Computed values

We ran CCSD(T)//ωB97X-D3(BJ) on cleavage of the InF–O bond in gas-phase InOF (remark: not checked against measurements) and found that its ΔE_diss(0 K) is 2.03 eV.

When F on O's site next to P on Si's site in α-quartz SiO2 (P3221) (charge +1, spin 1/2, about C1 symmetry, nucleus: F with 1 Si at 1.59 Å, part of the defect, 2.87 Å from the atom with the most spin) is calculated with r2SCAN on HSE06 geometries (remark: this charge is never the stable one), the net unpaired spin inside the atomic Voronoi polyhedron is 0.002 electrons.

We ran transition-state theory on HSE06-D3(BJ)//r2SCAN+rVV10 on the reaction SiH4 → SiH3* + H* (opening one of the surface's Si-Ge bonds) on Si0.5Ge0.5(100)-(2×1) with the dangling bond of each dimer atom saturated by one H (1.22 nm² supercell, gas pressure 10 Pa) (remark: r2SCAN+rVV10 missed its lab check on sticking probabilities; one random arrangement of the alloy; with estimated vibrations) and found that its log10 of the net rate per site in s⁻¹ at 150 °C, ignoring competing reactions is -19.3, its log10 of the net rate per site in s⁻¹ at 250 °C, ignoring competing reactions is -15.0, its log10 of the net rate per site in s⁻¹ at 350 °C, ignoring competing reactions is -12.2 and its log10 of the net rate per site in s⁻¹ at 450 °C, ignoring competing reactions is -10.1.

We ran DD-r2SCAN on the point defect Ir_i in beta-N4Si3 (net spin moment: 0 μB for charge -1, 1 μB for charge -2) (remark: one charge is never the lowest (negative U); the carrier changes its orbital on the way; from an extrapolated curve; such barriers missed their lab check, and real ones can be far lower) and found that its classical e⁻ capture barrier (CCD curve crossing, q_initial = -1) is 0.04 eV.

When the aqueous equilibrium [Au(H2O)2]⁺ + SO3²⁻ ⇌ [Au(SO3)(H2O)]⁻ + H2O (ligand, in any protonation state: sulfite) is calculated with PBE0-D3(BJ)/SMD//B3LYP-D4 with no outer waters (remark: the same calculation in ωB97M-V/SMD missed its lab check; the method's mean absolute error on like measurements is 8.8 log units), the log K for binding at 25 °C is 32.7.

When polar orthorhombic (Pca21) HfO2 with Y on 3.12% of the cation sites and Nb on 3.12% of the cation sites (stress-free, one quasi-random Hf30YNbO64 cell, single domain, axis 1 the long one and 3 along the polarization as counted from fluorite) is calculated with HSE06 hybrid DFT (remark: not checked against measurements), the stiffness matrix element C44 is 97 GPa, the stiffness matrix element C55 is 89 GPa and the stiffness matrix element C66 is 132 GPa.

We ran ωB97M-V//ωB97X-D3(BJ) on gaseous Rh(dmae) (name: (2-dimethylaminoethoxo)rhodium) (remark: not checked against measurements; a ground state's spin is unsure; spin-contaminated) and found that its vertical ionisation energy (VIE) is 6.47 eV, its adiabatic ionisation potential (AIP) is 6.29 eV and its AEA is 0.33 eV.

We ran HSE06 on r2SCAN geometries on an In atom (neighbours O at 2.13, 2.16, 2.26, 2.41 and 2.44 Å; H at 1.89 Å; nearest metal In at 3.25 Å; 1.89 Å from the defect) at interstitial H (charge -1; as H on metal; nearest metals In at 1.9 Å, In at 2.0 Å, Zn at 2.5 Å, Ga at 2.7 Å and Zn at 3.1 Å) in amorphous indium gallium zinc oxide with an atomic ratio of In:Ga:Zn = 2:2:1 (remark: such values missed their lab check, which had only other elements; a learned potential made the glass; usually not the lowest form at this charge; includes a lasting rearrangement of the glass; the sign means little, as η is near 1) and found that its C_Q(¹¹⁵In) is -139 MHz and its quadrupole asymmetry parameter η is 1.

We ran LAK on r2SCAN geometries on an O atom (bonded to 2 In and 2 Zn; to 3 In and 2 Zn without the defect; 3.66 Å from the defect) at interstitial H (charge -1; as a hydroxyl; nearest metals Ga at 2.4 Å, Ga at 2.6 Å, Zn at 2.6 Å, In at 2.7 Å and In at 2.8 Å) in amorphous indium gallium zinc oxide with an atomic ratio of In:Ga:Zn = 5:1:3 (remark: such values missed their lab check; a learned potential made the glass; it may ionize in a larger cell; metals trap two of the electrons, and in HSE06 such forms are almost never as stable as charge +1; includes a lasting rearrangement of the glass; the sign means little, as η is near 1) and found that its NQCC C_Q for ¹⁷O is 1.79 MHz.

When interstitial H in amorphous In-Zn oxide (In:Zn = 1:5) (charge +1, as a hydroxyl whose O is bonded to Zn at 1.97 Å, Zn at 2.01 Å, Zn at 2.02 Å, with the next O 1.47 Å from H) is calculated with r2SCAN meta-GGA (remark: a learned potential made the glass; this method's wavenumbers just missed their lab check), the ν_O-H (harmonic) is 2433 cm⁻¹, the O–H distance is 1.032 Å and the net charge on H by Bader partitioning is 0.62 e.

When one Kr atom in Si36O75H6 model of amorphous SiO2 with a 1:6 OH-to-Si ratio (lowest-energy interstitial site of one cell, centre 3.48 Å from the nearest pristine host atom, shortest contact with the host Kr···O 3.50 Å) is calculated with rev-vdW-DF2 on r2SCAN+rVV10 geometries (remark: not checked against measurements; the glass is a bond-switching model), the binding energy of the dissolved species in the host (free gas as zero, negative if bound) is -0.35 eV.

When the reaction HfCl4 → HfCl4* (between the inhibitors) at a full inhibitor layer of pivalic acid (bound by tBuCOOH → C5H9O2* + ½ H2; 3.8 per nm²), less one molecule per cell, on bare Ru(0001) (1.57 nm² cell) is calculated with optB88-vdW//r2SCAN+rVV10 (remark: not checked against measurements; the inhibitors move aside, over an unknown barrier; the top may be a constrained point on the way into the layer), the ETS relative to the separated reactants is 0.05 eV and the activation energy Ea referenced to the adsorbed state is 0.73 eV.

We ran scalar-relativistic LDA on an isolated pair of neutral O and Lu atoms (lowest electronic state found, head-on collision, by centre-of-mass energy) (remark: not checked against measurements) and found that its turning-point distance for a collision energy of 1000 eV is 0.4705 Å and its turning-point distance for a collision energy of 3000 eV is 0.3203 Å.

When HCN on the (110) surface of tungsten is calculated with detailed balance with unit sticking on r2SCAN+rVV10//rev-vdW-DF2 (remark: the same calculation in rev-vdW-DF2 missed its lab check on binding energies), the log10 of the rate constant for desorption in s⁻¹ at 200 °C is -25.6, the log10 of the rate constant for desorption in s⁻¹ at 300 °C is -18.1 and the log10 of the rate constant for desorption in s⁻¹ at 400 °C is -12.9.

When the reaction Hf(NMe2)4 → C8H23HfN4* + H* (by C-H scission, on the surface's metal atoms; Hf(NMe2)4 = tetrakis(dimethylamido)hafnium) at a full inhibitor layer of acetic acid (bound by AcOH → C2H3O2* + ½ H2; 5.6 per nm²) on clean TiN(100) (1.78 nm² surface unit cell) is calculated with optB88-vdW//r2SCAN+rVV10 (remark: not checked against measurements; from a constrained structure, not a true saddle), the ETS relative to the separated reactants is 2.38 eV and the increase in TS energy caused by the inhibitor, relative to the uninhibited surface, each at its best site is 4.16 eV.

When the reaction SiMe3(NMe2) → SiMe3* + NMe2* (SiMe3(NMe2) = (dimethylamino)trimethylsilane) on bare tetragonal W2N(001), of the β-Mo2N type (1.46 nm² surface unit cell) is calculated with rev-vdW-DF2//r2SCAN+rVV10 (remark: not checked against measurements; its electronic state is in doubt; the slab has a lower form), the energy of the adsorbed products relative to the separated reactants is -1.51 eV.

When the gas-phase reaction GeMe(NMe2)3 → Ge(NMe2)3 + Me is calculated with PBE0-D3(BJ), the DH_298 (bond dissociation enthalpy) is 306.1 kJ mol⁻¹ and the reaction entropy at 298 K and 1 bar is 162 J/(mol K).

When S at the Cu/TaN coincidence phase boundary, (111) plane of Cu against the N-terminated (0001) plane of WC-type TaN (1 solute per 0.66 nm², 4:3 surface unit cell match, twist angle 30°, TaN strain -0.6% and -0.6%) is calculated with r2SCAN meta-GGA (remark: not checked against measurements; an idealized interface, with no sites tried inside the TaN), the energy change on moving the solute from a substitutional site in bulk Cu to the most stable segregation site is -0.05 eV.

When the dissociation step *Ir(CO)2 → *Ir(CO) + *CO on the (211) facet of Ir is calculated with rev-vdW-DF2 (remark: this method puts whole depositions too far uphill), the reaction energy relative to isolated adsorbed species, without coadsorbate interactions is -0.34 eV.

When the elementary step cyclo[CH2CH2CH2CH2CH]_ads → cyclo[CH2CH2CH2CHCH]_ads + H_ads at the Si-terminated Mo3Si(110) surface is calculated with optB88-vdW//rev-vdW-DF2 (remark: not checked against measurements), the reaction energy relative to isolated adsorbed species, without coadsorbate interactions is 0.77 eV.

We ran HSE06 on r2SCAN geometries on a Zn atom (neighbours O at 1.94, 1.95 and 1.96 Å; nearest metal Ga at 2.71 Å; 2.39 Å from the defect) at an O vacancy holding two H (charge +1; as H2; the missing O was bonded to 2 Ga and 2 Zn; nearest metals Ga at 1.9 Å, Zn at 2.4 Å, Zn at 3.0 Å, Zn at 3.0 Å and Ga at 3.1 Å) in amorphous Ga-Zn mixed oxide with a molar Ga-to-Zn ratio of 1:1 (remark: not checked against measurements; a learned potential made the glass; the isotropic part lacks core polarization; this form is never the stable one in HSE06) and found that its isotropic ⁶⁷Zn hyperfine coupling constant is 131 MHz, its smallest-magnitude ⁶⁷Zn A-tensor principal component is 123 MHz, its principal ⁶⁷Zn HFCC (middle in magnitude) is 125 MHz and its largest-magnitude principal value of the ⁶⁷Zn hyperfine tensor is 144 MHz.

We ran DD-PBE0 on r2SCAN+rVV10 geometries on O13Sr5Ti4 (Ccce) and found that its theoretical electronic band gap is 3.39 eV. When O13Sr5Ti4 (I4/mmm) is measured, the band gap is 3.37 eV (film, 48.4 nm, in the basal plane, ellipsometry and reflectivity).

When an isolated pair of neutral F and Na atoms (lowest electronic state found, relative to the separate atoms) is calculated with scalar-relativistic CCSD(T) (remark: not checked against measurements; less sure, as one determinant describes the pair poorly), the pair potential V(r) at r = 0.125 Å is 5308.7 eV.

We ran PBEsol on HSE06 geometries on v_Al–v_O in θ-Al2O3 (charge 0, spin 1/2, on the Al site with 4 O at a mean 1.77 Å and the O site with 3 Al at a mean 1.83 Å, about Cs symmetry, nucleus: Al with 4 O at 1.75 to 1.81 Å, 3.13 Å from the atom with the most spin, mean of 2 alike) (remark: the isotropic part lacks core polarization) and found that its a_iso(²⁷Al) is -1.21 MHz and its ²⁷Al anisotropic hyperfine constant b (A∥ = a + 2b) is 0.49 MHz.

When oxygen at the (110) twist boundary (Σ3) of bcc molybdenum (interstitial impurity, 1.19 impurity atoms per nm²) is calculated with r2SCAN + Landauer transport (remark: this method missed its lab check on pure metals' clean boundaries; may not be converged), the change in specific resistance relative to the clean grain boundary is 0.094 fΩ m², the RA is 0.854 fΩ m², the mean probability of electron backscattering at the interface is 49.7 % and the area-normalised Landauer conductance, G/A is 0.5819 ×10¹⁵ S/m².

We ran r2SCAN + SOC on Al2Au2Sr (P4/nmm) (geometry optimized at the r²SCAN level) and found that its average carrier speed at the Fermi level is 6.43 ×10⁵ m/s.

When interstitial O in amorphous In-Ga-Zn oxide (In:Ga:Zn = 2:3:1) (at a site where it rests at charge 0 as a peroxide ion, with O bonded to In at 2.10 Å, In at 2.13 Å, and O bonded to Ga at 1.91 Å, In at 2.33 Å) is calculated with HISS (remark: a learned potential made the glass; not checked against measurements, and a related check on crystals missed; a single hole may be bound too weakly; one site in one model; a lower form of another sort isn't counted), the (0/1-) acceptor level below the conduction band is 0.68 eV, the (1-/2-) double acceptor level below the conduction band is 2.02 eV, the (0/1-) acceptor level above the valence band is 3.03 eV and the (1-/2-) double acceptor level above the valence band is 1.69 eV.

When gas-phase Ni(C2H4)(CO)2⁺ production via e⁻ + Ni(C2H4)(CO)3 → Ni(C2H4)(CO)2⁺ + CO + 2e⁻ is calculated with ωB97M-V//ωB97X-D3(BJ) (remark: not checked against measurements; far from the other functionals; the double hybrid and the other functionals disagree), the thermodynamic threshold energy at 0 K is 7.91 eV.

When Si-terminated TiSi(210) (lattice constants b < c < a) with adsorbed SiHBr3 is calculated with rev-vdW-DF2 (remark: some starts fell apart, so it may be short-lived), the ZPE change on adsorption is -0.04 eV, the net adsorbate charge (Bader partitioning of the electron density) is -0.88 e, the change in work function due to adsorption of one adsorbate per 0.97 nm² is 0.37 eV and the largest harmonic frequency of the adsorbed species is 1449 cm⁻¹.

We ran r2SCAN+rVV10 on layered h-AlN (constrained flat) with 25% In on the cation sublattice and the dopants successively filling adjacent c-planes (variable-cell relaxation to zero stress, Al36In12N48 supercell) and found that its average Bader charge of In is 1.69 e, its average Bader charge of Al is 2.50 e and its average Bader charge of N is -2.30 e.

When the point defect Si_S in 3R-MoS2 (R3m) (at the 3a Wyckoff position with 3 Mo nearest neighbours, average distance 2.40 Å) is calculated with DD-RSH-CAM (remark: a lower state may be missing), the ZPL (h⁺ capture at q = -2) is 1.00 eV, the structural relaxation energy after a defect of charge -2 captures a hole is 0.14 eV, the mean energy of the phonons coupled to hole capture by a centre of charge -2 is 34 meV, the Huang–Rhys factor S (lower bound, hole capture, q = -2) is 4.2, the ΔEb (classical, nonradiative hole capture, q = -2) is 1.26 eV and the luminescence band maximum for radiative capture of a hole by the defect with charge -2 is 0.85 eV.

When SiCl3N(CH3)2 adsorbed on the Co/Si-terminated CoSi2(110) surface is calculated with detailed balance with unit sticking on rev-vdW-DF2 (remark: this method missed its lab check on binding energies), the log10 of the rate constant for desorption in s⁻¹ at 200 °C is 10.5, the log10 of the rate constant for desorption in s⁻¹ at 300 °C is 11.6 and the log10 of the rate constant for desorption in s⁻¹ at 400 °C is 12.4.